Calculated properties

formula  symmetry  theory  formation energy [eV per atom]  experiment
Ra3BaO4  P63/mmc  DFT-r2SCAN  -2.57  -
SrLaCrRuO6  P21  DFT-r2SCAN  -2.61  -
LiFeTiO4  Imma  r²SCAN+U  -2.51  -
vanadium tetrasulphide  C2/c  r²SCAN+rVV10  -0.64  -
LaPdO3  R-3c  DFT-PBEsol  -1.99  -
Ba2FeTeO6  I4/mmm  r²SCAN+U  -2.28  -
CsYMgTe3  Cmcm  r²SCAN+rVV10  -1.47  -
Cs2HgMnF6  Fm-3m  r²SCAN+U  -2.63  -
strontium sulphate  P6222  DFT-r2SCAN  -2.40  SrSO4 (celestite, Pnma): formation enthalpy = -2.496 eV/atom (298 K)
KCo2In9  P6/mmm  DFT-r2SCAN  -0.11  -
KTcH7  I4/mmm  DFT-r2SCAN  -0.11  -
RbLi2F3  Cmcm  DFT-r2SCAN  -3.00  -
Ca4MgCdSb4  Cm  r²SCAN+rVV10  -1.01  -
Li3LaSb2  P-3m1  r²SCAN+rVV10  -1.02  -
Y6NiTl2  Immm  DFT-r2SCAN  -0.34  -
ScAlSi  I4/mmm  DFT-r2SCAN  -0.59  -
Y2ReOs3  P63/mmc  DFT-PBE  -0.28  -
YNbN2I2  C2/m  r²SCAN+D4  -1.43  -
aluminium tantalate  C2/m  DFT-r2SCAN  -3.21  -
GdPt2  Imma  DFT-r2SCAN  -1.05  GdPt2 (Fd-3m): formation enthalpy = -299.9 kJ/mol (powder, direct synthesis calorimetry)
CoMn2MoO6  R3  r²SCAN+U  -1.85  -
lithium tetrafluoroberyllate  Fd-3m  r²SCAN0  -3.41  Li2BeF4 (R-3): formation enthalpy = -2274 kJ/mol (298 K)
NaBaSb  P-62m  DFT-PBE  -0.88  -
MgTiOsSi  F-43m  DFT-PBE  -0.37  -